At the PET-MAD-S 1.6+D3(BJ) (machine-learned potential) level, AgAsF4 in P4/mmm shows a V/N of 13.0 Å³/atom.
At the r2SCAN-L level, cubic Rb2MnFeC6N6 in #225 (uniaxial strain ε = -0.5% along [111]) shows a net magnetic moment μ of 0.06 Bohr magnetons per atom.
At the vdW-DF3-opt2 level, trigonal CsGeO6I in #149 shows a V/N of 16.9 Å³/atom.
At the revTPSS level, rhombohedral PtN2O2 in #166 (uniaxial strain ε = +2.4% along [1-100]) shows a calculated E_gap of 1.57 eV.
At the r²SCAN level, PuSi2 in I41/amd (remark: not the ground state; doubtful: the cell isn't fully relaxed) shows a density of electronic states g(E) within roughly 0.2 eV on either side of the Fermi level of 1.651 states/eV per atom, a near-EF spin polarization of 69.71 % and a largest single-site spin moment (m_max) of 5.198 μ_B.
According to r2SCAN+D3(BJ), triclinic C5H10N2O7P2 in #2 (at a pressure of 2 GPa) has a V/N of 8.3 Å³/atom. When C5H10N2O7P2 (P-1) at ambient pressure is measured, the volume is 9.14 Å³/atom (298 K, diffraction).
At the r2SCAN+D3(BJ) level, trigonal Pd3TeSSe4 in #156 ((0001) in-plane biaxial strain of +1%) shows a density of electronic states g(E) within roughly 0.2 eV on either side of the Fermi level of 0.418 states/eV per atom, an energy difference ΔE with respect to the unstrained lattice of 1.801 meV/atom and a mean in-plane stress σ∥ (positive = tensile) of 1.451 GPa.
According to PBEsol, orthorhombic TaTi3C2Ge2 in #25 has a formation energy per atom of -0.38 eV/atom.
According to PBEsol+D3(BJ), monoclinic SrHOI in #12 (remark: doubtful) has a directional harmonic mean hole mass ⟨1/mh*⟩⁻¹ of 1.262 m₀.
According to vdW-DF-cx, orthorhombic Sc4Bi3Se in #65 has a density of electronic states g(E) within roughly 0.2 eV on either side of the Fermi level of 0.395 states/eV per atom.
At the LDA level, trigonal Mn6CN2 in #162 (at a pressure of 15 GPa) (remark: doubtful: it relaxed to a cell whose proportions differ from the given one's by over 8%) shows a V/N of 8.3 Å³/atom.
At the AM05 level, hexagonal Y3PdNiCuGa3 in #174 (remark: doubtful: it includes the strain energy of another functional's geometry) shows a formation energy per atom of -0.68 eV/atom.